Computed values

GGA-PBEsol gives T′-La2PdO4 a ρ of 7.320 g cm⁻³, a mean nearest-neighbor separation of 2.221 angstrom, a lattice constant a of 4.042 angstrom, a length of lattice vector c of 12.45 angstrom and an average distance from the Pd site to its 4 nearest neighbors of 2.021 angstrom. In experiments on it, the density is 7.177 g/cm³ (powder, X-ray) and a = 4.055, c = 12.62 Å (diffraction).
HSE predicts that orthorhombic CoPtF4 (No. 65) (remark: doubtful: the run may have ended in a false, metastable or unconverged electronic or spin state) has a magnetic moment per atom of 0.17 μB/atom.